Zn₂TiON₂ [Cmc2₁] / r2SCAN / formation energy from the elements: -1.24 eV atom⁻¹
Zr₂Nb₅Zn [R3̄m] / r2SCAN / formation energy from the elements: 0.02 eV atom⁻¹
NaHf₂N₃ [Immm] / PBEsol / formation energy from the elements: -1.49 eV atom⁻¹
LaCoBeSi₂ [I4mm] / r2SCAN / formation energy from the elements: -0.41 eV atom⁻¹
FrRb₂GeF₇ [P4/mbm] / r2SCAN / formation energy from the elements: -2.97 eV atom⁻¹
SrO [P63/mmc] / r2SCAN+rVV10 / formation energy from the elements: -3.01 eV atom⁻¹; vs measured: SrO (NaCl type, Fm-3m): formation enthalpy = -592 kJ/mol (298 K)
YCuTe2 [P3m1] / HSE06+D3 / formation energy from the elements: -1.09 eV atom⁻¹
Mn₂ZnH [I4̄m2] / r2SCAN / formation energy from the elements: -0.08 eV atom⁻¹
LaN [R3m] / r2SCAN+rVV10 / formation energy from the elements: -1.59 eV atom⁻¹; vs measured: LaN (Fm-3m): formation enthalpy = -71.5 kcal/mol (298 K)
orthorhombic LiMnO₂ / r2SCAN+U / formation energy from the elements: -2.17 eV atom⁻¹; vs measured: formation enthalpy = -839.4 kJ/mol (powder, 300 K)
Na₂CuP [Cmcm] / r2SCAN+rVV10 / formation energy from the elements: -0.45 eV atom⁻¹
YIr2Al [R-3m] / r2SCAN / formation energy from the elements: -0.99 eV atom⁻¹
MgOsZnH₆ [F4̄3m] / r2SCAN+D3 / formation energy from the elements: -0.20 eV atom⁻¹
Tb₃CuGeO₇ [P6₃] / r2SCAN / formation energy from the elements: -2.91 eV atom⁻¹
Ba3LuSb2O9 [C2/m] / r2SCAN / formation energy from the elements: -2.70 eV atom⁻¹
Cs₂Sn₂S₅ [P4̄3m] / r2SCAN+rVV10 / formation energy from the elements: -0.88 eV atom⁻¹